Calculated properties

[GGA-PBE] Sn8AuPd in No. 21, under 8 GPa pressure: theoretical band gap = 0.00 eV
[GGA-PBEsol] AlFe3H in No. 221, spin polarization neglected: theoretical band gap = 0.00 eV
[PBE0@PBE] ordered Hf0.25Zr0.75O2 in No. 115, +1.5% isotropic strain within the (001) plane: theoretical band gap = 6.58 eV
[GFN1-xTB (tight binding)] SnSi7C8 in Cm, +3% shear strain between [001] and [010]: theoretical band gap = 2.13 eV
[mBJ] ordered Cd0.25Zn0.75Se0.5Te0.5 in No. 6: theoretical band gap = 1.83 eV
[GGA-PBE] ordered Sn0.5Ge0.2Si0.3 in No. 160, -1.5% strain applied along the [0001] axis: theoretical band gap = 0.00 eV
[GGA-PBE] PdCo3 in Pmmm: theoretical band gap = 0.00 eV
[GW (G0W0@PBEsol)] zinc-blende AlN, +0.75% isotropic strain within the (111) plane: theoretical band gap = 4.68 eV [expt.: unstrained AlN (zincblende, F-43m): band gap = 5.34 eV]
[HSE06@PBE] BiCs2SbO4 in No. 1: theoretical band gap = 3.23 eV
[GGA-PBEsol] SrCaNi4As4 in C2/m: theoretical band gap = 0.00 eV
[LDA] Si6C5Ge in No. 8, uniaxially strained by +1.6% along [001], zero transverse strain: theoretical band gap = 0.00 eV
[HSE06@PBE] Pb3Zr2SnO9 in P4/mmm, at 3 GPa: theoretical band gap = 3.56 eV
[r²SCAN] RbLuTi2O6 in Amm2: theoretical band gap = 2.80 eV
[GGA-PBE] cubic BaTiO3 in Pm-3m, -4.5% biaxial strain in the (001) plane: theoretical band gap = 1.61 eV [expt.: unstrained BaTiO3 (Pm-3m): band gap = 3.41 eV (thermal gap from high-temperature equilibrium conductivity (above 600 C), conductivity minimum vs PO2)]
[r²SCAN] ordered Sn0.5Si0.5O2 in No. 7, (001)-plane biaxial strain: +4.5%, cell clamped out of plane: theoretical band gap = 3.79 eV
[GW (G0W0@PBE)] rock-salt YN in No. 225: theoretical band gap = 0.63 eV [expt.: band gap = 1.5 eV]
[r²SCAN] Mn4O5 in No. 63 (remark: not the ground state): theoretical band gap = 0.00 eV
[optB88-vdW] GaScO3 in No. 194: theoretical band gap = 2.89 eV
[r²SCAN] Ti2S2SeTe in P3m1: theoretical band gap = 0.00 eV
[GW (G0W0@PBE)] BP in F-43m, on the lattice of BAs: theoretical band gap = 2.15 eV [expt.: unstrained BP (adamantine, F-43m): band gap = 2.0 eV (300 K)]
[GGA-PBE] SnSrN2 in No. 129, fixed SrTiN2 cell (remark: doubtful): theoretical band gap = 0.46 eV
[LDA] NiPt in R-3m, no spin: theoretical band gap = 0.00 eV [expt.: Pt0.5Ni0.5 (alloy, disordered fcc, Fm-3m): band gap = 0 eV (a metal, no gap)]
[LAK] SnCdO3 in No. 12, -1% isotropic strain within the (001) plane: theoretical band gap = 1.34 eV [expt.: unstrained SnCdO3 (Pnma): optical gap = 3.0 eV (at an unstated temperature)]
[vdW-DF-cx] SnMo2WSe8 in No. 187: theoretical band gap = 0.00 eV